Computed values

DFT (PBE) gives SnGeSi$_{10}$ (space group Cm, No. 8) a shortest distance from Sn to its first shell of neighbours of 2.527 Å and a longest distance from Sn to its first shell of neighbours of 2.579 Å. WC predicts that CoNiTe2 (space group P-3m1) (+2% uniaxial strain along [0001], other dimensions held) has a density of states within about 0.2 eV of the Fermi level of 0.823 states/eV per atom and a mean Fermi velocity of 3.228 10⁵ m/s. SCC-DFTB (tight binding) predicts that Ag (space group R-3m) (at 2 GPa) has a volume of 18.9 Å³ per atom. In the lab, Ag (Fm-3m) at ambient pressure shows a volume of 16.87 Å³/atom (diffraction). DFT (LDA) predicts that α-SnS (space group Pnma) (-2.4% biaxial strain in the (100) plane) has a lowest optical phonon at the zone centre (negative if imaginary) of 39.61 cm⁻¹. DFT (PBEsol) gives Sn$_{3}$In (space group Pm$\bar{3}$m, No. 221) a density of states within about 0.2 eV of the Fermi level of 0.547 states/eV per atom and a mean Fermi velocity of 9.318 10⁵ m/s. DFT (PBEsol) gives Au$_{4}$AgPdSn$_{2}$ (space group R3m, No. 160) a density of 14.26 g/cm³, a mean distance to the nearest neighbour of 2.814 Å, a lattice constant a of 4.663 Å, a lattice constant c of 23.00 Å and a mean distance from the Au site to its first shell of neighbours of 2.969 Å. DFT (LDA) gives Ga$_{3}$PAs$_{2}$ (space group P3m1, No. 156) (P3m1 chemical order, 33% hetero-pairs) a formation energy of -0.32 eV per atom. DFT (PBE) predicts that Pt$_{8}$In$_{2}$Sb (space group P4/mmm, No. 123) has a volume of 17.5 Å³ per atom. DFT (PBE) predicts that Li$_{2}$SrNb$_{2}$Se$_{7}$ (space group I4/mmm, No. 139) (remark: doubtful: it includes the strain energy of another functional's geometry) has a formation energy of -0.87 eV per atom. DFT (PBE) predicts that TiNbN$_{2}$ (space group P4/mmm, No. 123) (-0.5% [110] uniaxial strain) has a lattice constant a of 3.063 Å, a lattice constant c of 4.338 Å, a density of 6.887 g/cm³, a mean distance to the nearest neighbour of 2.160 Å, a shortest distance from Ti to its first shell of neighbours of 2.160 Å and a longest distance from Ti to its first shell of neighbours of 2.172 Å. DFT (LDA) gives SbB$_{2}$N$_{3}$ (space group Fmm2, No. 42) (remark: doubtful) a density of states within about 0.2 eV of the Fermi level of 0.168 states/eV per atom. DFT (PBEsol) predicts that InAlO$_{3}$ (space group P6$_{3}$/mmc, No. 194) (-1% [0001] uniaxial strain) has a lattice constant a of 3.266 Å, a lattice constant c of 11.79 Å, a density of 5.789 g/cm³, a mean distance to the nearest neighbour of 1.934 Å, a shortest distance from In to its first shell of neighbours of 2.171 Å and a longest distance from In to its first shell of neighbours of 2.171 Å. DFT (PBE) gives HfWMo2N4 (space group P2/m, no. 10) (+1.5% biaxial strain in the (100) plane, other dimensions held) a density of states within about 0.2 eV of the Fermi level of 0.460 states/eV per atom, an energy relative to the unstrained cell of 11.56 meV/atom and a mean in-plane stress, positive in tension of 11.53 GPa. GFN1-xTB (tight binding) gives InGa$_{2}$P$_{3}$ (space group P6$_{3}$mc, No. 186) a bulk modulus of 72 GPa. SevenNet-l3i5 (machine-learned potential) gives matlockite PbFCl (remark: without LO-TO splitting) a highest zone-center phonon frequency of 261 cm⁻¹. vdW-DF-cx gives hexagonal NiSe (biaxially strained by -1% in the (11$\bar{2}$0) plane) a volume of 15.3 Å³ per atom. Experimentally, unstrained NiSe (P63/mmc) has a volume of 15.55 Å³/atom (diffraction). DFT (PBEsol) gives Zr3TiSe8 (space group P-43m) (remark: without LO-TO splitting) a highest zone-center phonon frequency of 256 cm⁻¹. DFT (PBEsol) gives MnCoGe (space group P6$_{3}$/mmc, No. 194) a net magnetic moment of 0.93 μB per atom. When it is measured, the saturation moment per atom is 0.92 μB (Ni2In type). SCAN predicts that Ga$_{5}$P$_{4}$As (space group Cm, No. 8) has a calculated smallest direct gap of 1.963 eV. Experiment gives GaP0.8As0.2 (alloy, F-43m) a smallest direct gap of 2.44 eV (polycrystal, 1e+17 carriers per cm³, 300 K, electroreflectance). DFT (PBE) predicts that ScNbO$_{4}$ (space group Cmmm, No. 65) (biaxially strained by +1.2% in the (010) plane) has a lattice constant a of 6.774 Å, a lattice constant b of 6.867 Å, a lattice constant c of 3.166 Å, a density of 4.552 g/cm³, a mean distance to the nearest neighbour of 2.020 Å and a shortest distance from Nb to its first shell of neighbours of 1.978 Å. DFT (PBEsol) predicts that W$_{2}$MoSi$_{6}$ (space group C222, No. 21) (+1% equibiaxial strain in (010), other strain components zero) has a calculated band gap of 0.00 eV. hybrid DFT (HSE06) predicts that Rb3Na2Br5 (space group I4/mmm) (+1.5% biaxial strain in the (001) plane) has a calculated smallest direct gap of 4.918 eV. DFT (PBEsol) gives W$_{3}$Mo$_{5}$N$_{8}$ (space group P$\bar{6}$m2, No. 187) (biaxially strained by -0.75% in the (0001) plane) a volume of 9.8 Å³ per atom. optB86b-vdW predicts that AlNbO$_{4}$ (space group P$\bar{4}$m2, No. 115) (remark: doubtful) has a hole mass (harmonic mean over directions) of 1.052 m_e. MACE-MPA-0 (machine-learned potential) predicts that InS (space group Fm$\bar{3}$m, No. 225) has a bulk modulus of 53 GPa. PBE+D3(BJ) predicts that Al$_{4}$P$_{2}$AsSb (space group Pmm2, No. 25) has a formation energy of -0.38 eV per atom. r2SCAN+rVV10 gives Ca$_{2}$BiTaO$_{6}$ (space group Pmm2, No. 25) a volume of 16.2 Å³ per atom. PBE+D3(BJ) predicts that CdSnO$_{2}$ (space group P4mm, No. 99) (in the MgSnO$_{2}$ lattice) has a mean distance to the nearest neighbour of 2.194 Å and a mean distance from the Cd site to its 4 nearest neighbours of 2.230 Å. RPBE gives Zn$_{5}$Se$_{2}$Te$_{3}$ (space group I$\bar{4}$m2, No. 119) a mean electron effective mass of 0.08 electron masses. DFT (LDA) predicts that InC (space group P6$_{3}$mc, No. 186) has a lowest optical phonon at the zone centre (negative if imaginary) of 78.71 cm⁻¹. DFT (PBE) gives CsSe$_{2}$O$_{6}$ (space group Fd$\bar{3}$m, No. 227) a density of states within about 0.4 eV of the Fermi level of 0.086 states/eV per atom, a shear modulus (Hill average) of 81.47 GPa, a Young's modulus (Hill average) of 195.7 GPa, an elastic constant C11 of 225.9 GPa, an elastic constant C12 of 50.72 GPa and an elastic constant C44 of 77.61 GPa. DFT (PBE) gives GeSiO$_{4}$ (space group P2$_{1}$, No. 4) a mean electron effective mass of 0.57 electron masses.